As measured, bulk Ga2O3 (corundum, R-3c) has a smallest direct gap of 5.32 eV. At the DFT-PBE level, the (0001) surface of alpha-Ga2O3 (space group R-3c) (9.0 Å film) shows a calculated Eg^dir of 2.932 eV.

In the lab, Ga0.75Al0.25As (alloy, F-43m) shows a band gap of 1.81 eV (film, 300 K, direct, reflectivity). According to DFT-PBEsol, the (010) facet of monoclinic Ga3AlAs4 (space group No. 8) (4.0 Å film) has a calculated Eg^dir of 1.866 eV.

Experiment gives bulk GaAs (sphalerite, F-43m) a band gap of 1.43 eV (at Γ). At the HSE06@PBE level, the (110) facet of zinc blende gallium(III) arsenide (space group No. 216) (6.1 Å film) shows a calculated Eg^dir of 1.547 eV.

According to DFT-PBE, the (11-20) facet of rhombohedral Al3GaP2Sb2 (space group No. 160) (10.4 Å film) has a calculated Eg^dir of 1.004 eV.

At the HSE06@PBE level, the (001) surface of β-SnF2 (space group P212121) (8.2 Å film) (remark: doubtful: the cells may differ in a second way, such as a distortion that only some of them made, so their differences needn't come from the stated change) shows a calculated Eg^dir of 5.174 eV.

At the DFT-HSE06 level, the (010) facet of monoclinic GeSn2N4 (space group No. 11) (8.3 Å film) shows a calculated Eg^dir of 1.110 eV.

When BP (F-43m) is measured, the smallest direct gap is 4.25 eV (film, photo- and electroreflectance). According to DFT-HSE06, the (110) facet of zinc blende boron monophosphide (8.0 Å film) has a calculated Eg^dir of 2.024 eV.

Measurements on bulk MgSe (zinc blende, F-43m) find a band gap of 4.05 eV (300 K). According to HSE06@PBE, the (11-20) facet of wurtzite magnesium selenide (space group No. 186) (8.4 Å film) has a calculated Eg^dir of 3.789 eV.

Experiment gives ZrTiO4 (alloy, Pbcn) a band gap of 3.65 eV (diffuse reflectance at room temperature). According to DFT (LDA), ZrTiO4 (space group C2/m) has a calculated Eg^dir of 3.317 eV.

According to HSE06@PBE, the (100) facet of monoclinic Te8S (space group No. 5) (3.7 Å film) has a calculated Eg^dir of 1.870 eV.

According to DFT-PBEsol, the (010) surface of In4GaAs2Sb3 (space group Cm) (6.7 Å film) has a calculated Eg^dir of 0.456 eV.

At the HSE06@PBE level, the (11-20) surface of BeMgO2 (space group P3m1) (6.1 Å film) shows a calculated Eg^dir of 5.115 eV.

According to optB86b-vdW, a sheet of 1T-hafnium disulphide (1 layer) has a calculated Eg^dir of 2.041 eV.

Measurements on BiSbSe2Te (tetradymite solid solution, R-3m) find a band gap of 0.3 eV (77 K, scanning tunneling spectroscopy). According to PBE+D3(BJ), rhombohedral BiSbSe2Te (space group No. 160) has a calculated Eg^dir of 0.330 eV.

According to DFT-HSE06, the (001) facet of orthorhombic SiSn (space group No. 51) (18.1 Å film, hydrogen-capped) has a calculated Eg^dir of 0.616 eV.

According to DFT-PBE, the (11-20) facet of trigonal Ga2NAs (space group No. 156) (3.6 Å film) has a calculated Eg^dir of 2.075 eV.

At the rev-vdW-DF2 level, rhombohedral BiSnSbS4 (space group No. 160) shows a calculated Eg^dir of 0.510 eV.

At the DFT-PBE level, the (11-20) surface of SrIn2As2 (space group P63/mmc) (4.3 Å film) shows a calculated Eg^dir of 0.612 eV.

According to HSE06@PBE, the (11-20) surface of InGaAlP3 (space group P3m1) (6.0 Å film) has a calculated Eg^dir of 1.454 eV.

In the lab, bulk AgGaS2 (chalcopyrite, I-42d) shows a band gap of 2.7 eV (298 K). At the HSE06@PBE level, the (110) facet of chalcopyrite AGS (space group No. 122) (4.0 Å film) shows a calculated Eg^dir of 3.799 eV.

In experiments on bulk CuAlTe2 (I-42d), the band gap is 2.06 eV. At the DFT-HSE06 level, the (110) surface of CuAlTe2 (space group I-42d) (10.8 Å film) shows a calculated Eg^dir of 2.067 eV.

At the PBE+D3(BJ) level, orthorhombic Ge2N2O (space group No. 44) shows a calculated Eg^dir of 2.800 eV.

Experiment gives bulk Si (Fd-3m) a smallest direct gap of 3.4 eV (300 K). According to HSE06@PBE, the (0001) surface of hexagonal diamond Si (space group P63/mmc) (12.7 Å film, hydrogen-capped) has a calculated Eg^dir of 1.932 eV.

Measurements on bulk PbBr2 (Pnma) find an optical gap of 3.97 eV (8 K, polarized reflectance). According to LAK, a sheet of orthorhombic PbBr2 (lead dibromide) (space group No. 64) (4 layers) has a calculated Eg^dir of 3.189 eV.

According to HSE06@PBE, a (110) film of KNaH2 (about 10 Å thick ({100} on the underlying cubic axes), with Rb for the outermost K) has a calculated Eg^dir of 3.485 eV.

According to WC, a sheet of SnPtS4 (space group P2/m) (1 layer) has a calculated Eg^dir of 1.782 eV.

At the HSE06@PBE level, a sheet of monoclinic In4TeSeS2 (space group No. 6) (1 layer) shows a calculated Eg^dir of 1.885 eV.

As measured, BN (hexagonal (layered), P63/mmc) has a smallest direct gap of 6.42 eV (film, 300 K, photocurrent excitation spectroscopy). According to HSE03, a sheet of BN (space group Fmm2) (2 layers) has a calculated Eg^dir of 5.487 eV.

According to DFT (LDA), the (110) facet of tetragonal PbSnS2 (space group No. 123) (11.8 Å film) has a calculated Eg^dir of 0.915 eV.

Experimentally, bulk V2O5 (Pmmn) has a smallest direct gap of 2.3 eV (powder, diffuse reflectance). According to r²SCAN+rVV10, a sheet of alpha-V2O5 (space group Pmmn) (2 layers) has a calculated Eg^dir of 2.440 eV.

At the HSE06@PBE level, the (10-10) facet of wurtzite SiGe (6.8 Å film, hydrogen-capped) (remark: doubtful: the k-mesh, or the interpolation on it, may be too coarse) shows a calculated Eg^dir of 1.735 eV.

At the optB88-vdW level, the (100) surface of LiC (space group Immm) (9.1 Å film) shows a calculated Eg^dir of 3.526 eV.